First-principles data

According to HSE06, AuLaSO2 in P2_1 (remark: without LO-TO splitting) has a top zone-centre optical mode of 621 cm-1.
According to vdW-DF3-opt2, rhombohedral antimony (ε_biax = +1% in the (11-20) plane) (remark: without LO-TO splitting) has a top zone-centre optical mode of 147 cm-1. In experiments on unstrained Sb (R-3m), the highest zone-centre phonon is 155.8 cm⁻¹ (single crystal, 7 K, femtosecond pump-probe reflectivity).